Simulation summary

crystal, symmetry, system, method, remark, result, experiment
hcp iridium, -, (0001) in-plane biaxial strain of -1%, MEAM (force field), -, cell volume per atom 14.0 A^3/atom, unstrained Ir (Fm-3m): volume 14.15 Å³/atom (diffraction)
HfWTi2O8, Pmmm, -, GGA-PBEsol, -, maximum spin magnetic moment on a single atom 0.361 μ_B, -
In2AsSb, P-4m2, -, PET-MAD-S 1.6 (machine-learned potential), -, formation energy from the elements -0.29 eV/atom, -
Sr2MnPtO6, P4/mmm, -, GGA-PBE, -, theoretical density 7.027 g cm⁻³; average nearest-neighbor distance 2.105 angstrom; lattice parameter a 3.967 angstrom; unit-cell edge length c 7.827 angstrom; Mn-site bond length averaged over the 6 nearest neighbours 1.955 angstrom, -
ordered AlSe0.75S0.25, P3m1, -, PET-OMAD-S+D3(BJ) (machine-learned potential), -, formation energy from the elements -0.66 eV/atom, -
tetragonal BaTiO3, P4mm, -1.2% uniaxial strain along [001], GGA-PBE, -, lowest Γ-point phonon frequency excluding acoustic modes (imaginary reported as negative) -154.0 cm-1, -
ferroelectric lithium tantalate, R3c, (0001) in-plane biaxial strain of +3.6%, PET-OMat-S (machine-learned potential), -, ΔE vs. the undeformed cell 16.87 meV/atom; average in-plane stress (tensile positive) 6.522 GPa, -
TlIn2P3, P3m1, +4.5% uniaxial strain along [1-100], GGA-PBEsol, -, ΔE vs. the undeformed cell 12.87 meV/atom; stress along the uniaxial loading direction (positive for tension) 3.624 GPa, -
ordered Hg0.25Mg0.75S0.5Se0.5, Cmm2, -, RPBE, -, cell volume per atom 26.7 A^3/atom, -
ordered Si1.5Ge0.5C, Imm2, -, GGA-PBE, -, DOS within ~0.2 eV of EF 0.130 states/eV per atom, -
RbKAs2F12, P-1, "+1.6% biaxial strain in the (001) plane, other dimensions held", GGA-PBEsol, -, average nearest-neighbor distance 1.908 angstrom; shortest As–neighbor distance in the first coordination shell 1.752 angstrom; longest As bond length in the first coordination shell 1.756 angstrom, -
Sb2GaPAs2, Immm, at 2 GPa, GGA-PBE, -, calculated band gap 0.00 eV, -
SnPtS4, -, "sheet, +2% biaxial strain in its plane", TPSS, -, electron affinity 4.88 eV, -
Cd4Te3Se, P-43m, -, HSE06, -, calculated band gap 1.30 eV, -
tetragonal molybdenum monoboride, -, (001) in-plane biaxial strain of -2.4%, GGA-PBE, "doubtful: the average over energy may be far from the value at the Fermi level itself, and can even change the other way", DOS within ~0.2 eV of EF 0.315 states/eV per atom, -
GeSSe, P3m1, -, LDA, -, DOS within ~0.2 eV of EF 0.212 states/eV per atom, -
ordered Sn0.5Ge0.5S1.75Se0.25, P3m1, -, LDA, -, cell volume per atom 20.6 A^3/atom, -
Al3Cu2Ag, P2/m, -, PET-OMat-S (machine-learned potential), -, cell volume per atom 14.6 A^3/atom, -
Al2PtCo, Fm-3m, -, r²SCAN, -, elastic constant C12 142.6 GPa; elastic constant C44 120.5 GPa; maximum spin magnetic moment on a single atom 1.324 μ_B; polycrystalline Poisson's ratio ν (Hill average) 0.285; aggregate compressional wave velocity VP 5.610 km s⁻¹; polycrystalline shear wave velocity 3.076 km s⁻¹, -
ordered BTa0.5Nb0.5O4, I-4m2, "[110] axis strained by +2%, remaining dimensions unchanged", LDA, -, hole effective mass (harmonic mean over directions) 1.820 m0; ΔE vs. the undeformed cell 3.941 meV/atom; stress along the uniaxial loading direction (positive for tension) 7.860 GPa, -
YSc5N6, C2/m, -, GGA-PBEsol, -, formation energy from the elements -2.02 eV/atom, -
PAsO4, Pnma, (001) in-plane biaxial strain of -2.4%, PBE+D3(BJ), -, cell volume per atom 12.7 A^3/atom, unstrained PAsO4 (Pnma): volume 12.71 Å³/atom (diffraction)
zinc-blende GeC, F-43m, -, PET-MAD-S 1.6+D3(BJ) (machine-learned potential), -, GH 152.6 GPa; Young's modulus E in the Hill approximation 358.7 GPa; elastic constant C11 322.4 GPa; elastic constant C12 115.0 GPa; elastic constant C44 197.8 GPa; polycrystalline Poisson's ratio ν (Hill average) 0.175, -
Al2TeSe, R3m, -, LDA, -, cell volume per atom 26.7 A^3/atom, -
rock-salt cadmium telluride, -, -, GGA-PBE, -, cell volume per atom 28.5 A^3/atom, CdTe (F-43m): volume 34.01 Å³/atom (diffraction)
ZnBa3P2Te, P4/mmm, -, MACE-MPA-0 (machine-learned potential), -, formation energy from the elements -1.09 eV/atom, -
Ga2Au, I4/mcm, -, GGA-PBEsol, -, cell volume per atom 17.6 A^3/atom, Ga2Au (Fm-3m): volume 18.57 Å³/atom (diffraction)
PbRb2O3, Cmcm, uniaxial strain ∥ [100]: +0.8%, SevenNet-0 (machine-learned potential), -, ΔE vs. the undeformed cell 0.236 meV/atom; stress along the uniaxial loading direction (positive for tension) 0.434 GPa, -
cuprite dicopper oxide, -, -, GW (G0W0@PBEsol), -, calculated direct band gap 1.333 eV, band gap 2.17 eV (0 K)
PdHfSe4, P2/m, -, GGA-PBE, -, DOS within ~0.2 eV of EF 0.229 states/eV per atom, -
NiRuSi4, P4/mmm, -, GGA-PBEsol, -, DOS within ~0.2 eV of EF 0.340 states/eV per atom; GH 46.51 GPa; Young's modulus E in the Hill approximation 127.8 GPa; elastic constant C11 215.6 GPa; elastic constant C12 127.9 GPa; elastic constant C13 156.4 GPa, -
K2SbNbO6, Pm, "+3% shear, axes [100] and [010]", GGA-PBEsol, doubtful: it relaxed to a cell whose proportions differ from the given one's by over 8%, hole effective mass (harmonic mean over directions) 1.210 m0; ΔE vs. the undeformed cell 3.637 meV/atom; shear stress component 2.931 GPa, -